First-principles data

crystal & space group & system & functional & remark & atomic volume [Å³ per atom] & observed \\
\hline
33R-SiC & - & -1.6% [0001] uniaxial strain & GGA-PBEsol & - & 10 & unstrained SiC (P3m1): volume 10.34 Å³/atom (diffraction) \\
MnFeCo$_3$Ni$_3$ & R$\bar{3}$m & under biaxial strain of +0.75% in the (0001) plane & GGA-PBEsol & - & 11 & - \\
SrCaAsI & Pmm2 & under biaxial strain of +1% in the (001) plane & r²SCAN & - & 45 & - \\
MgSnO$_3$ & C2/m & - & GGA-PBEsol & - & 12 & - \\
InNbC2 & P63mc & - & GGA-PBEsol & - & 15 & - \\
MgCu$_2$ & I4/mmm & -3% [100] uniaxial strain & PBE+D3(BJ) & - & 14 & unstrained MgCu2 (Fd-3m): volume 14.42 Å³/atom (diffraction) \\
Pb$_6$SeS$_2$Te$_3$ & P31m & - & PET-OMat-S (machine-learned potential) & - & 40 & - \\
Si$_8$C$_7$Ge & Pm & under biaxial strain of -1% in the (001) plane & PET-OMAD-S (machine-learned potential) & - & 11 & - \\
Li7Sn2 & Cmmm & - & PET-OMAD-S (machine-learned potential) & - & 17 & volume 17.84 Å³/atom (diffraction) \\
SnSi$_2$ & P$\bar{3}$m1 & - & PW91 & - & 25 & - \\
ZnS & P6222 & - & PET-OMAD-S (machine-learned potential) & - & 17 & ZnS (16-layer polytype, P63mc): volume 19.78 Å³/atom (diffraction) \\
MgCdS2 & R-3m & at 8 GPa & PBE+D3(BJ) & - & 17 & - \\
α-MoB$_2$ & - & - & GGA-PBEsol & - & 9 & volume 8.36 Å³/atom (diffraction) \\
In$_3$Ga$_2$AlP$_6$ & Cm & +1% [100] uniaxial strain & GFN1-xTB (tight binding) & - & 24 & - \\
GaAl2As3 & I-4m2 & -1% biaxial strain in the (001) plane & MACE-MPA-0 (machine-learned potential) & - & 23 & - \\
La2Co3 & Cmce & - & PET-OMat-S (machine-learned potential) & - & 19 & volume 19.59 Å³/atom (diffraction) \\
AgBiPI & Pm & P = 1.5 GPa & PET-MAD-S 1.6 (machine-learned potential) & - & 27 & - \\
ordered Mg$_{0.5}$Zn$_{0.5}$VF$_5$ & C2 & - & optB88-vdW & - & 13 & - \\
ordered In$_{0.5}$Ga$_{0.5}$Sb & R$\bar{3}$m & - & GGA-PBE & - & 27 & - \\
SiO$_2$ & P6$_2$22 & under biaxial strain of -2% in the (0001) plane & GGA-PBE & - & 14 & unstrained SiO2 (P6222): volume 13.23 Å³/atom (diffraction) \\
SnZnS$_2$ & P$\bar{6}$m2 & - & rev-vdW-DF2 & - & 28 & - \\
tetragonal BaTiO$_3$ & P4mm & - & rigid-ion Morse (force field) & doubtful & 13 & volume 12.86 Å³/atom (diffraction) \\
ordered Ga$_{0.6}$Al$_{0.4}$As$_{0.8}$Sb$_{0.2}$ & R3m & under biaxial strain of +2.4% in the (0001) plane & GFN1-xTB (tight binding) & - & 25 & - \\
HfFeNO & R3m & - & MACE-MPA-0 (machine-learned potential) & - & 12 & - \\
TbSeVO$_6$ & P$\bar{3}$1c & - & PBE+U & - & 12 & - \\
ordered Al$_{0.5}$In$_{0.5}$N & Cm & - & GGA-PBEsol & - & 10 & - \\
HfAl & Pmma & - & MACE-MPA-0 (machine-learned potential) & - & 19 & - \\
PbHgS$_2$ & R3m & P = 4.5 GPa & PBE+D3(BJ) & - & 22 & - \\
Sc$_2$InAl$_3$Mg$_3$O$_{12}$ & Cm & under biaxial strain of +0.5% in the (001) plane & GGA-PBEsol & - & 11 & - \\
HfSe$_2$ & P6$_3$/mmc & - & DFT-LDA & - & 23 & - \\
Sr$_2$HfSnO$_6$ & P4/m & - & GGA-PBEsol & - & 13 & - \\
Rb3Na2Br5 & I4/mmm & +3% biaxial strain in the (001) plane & GGA-PBE & - & 40 & - \\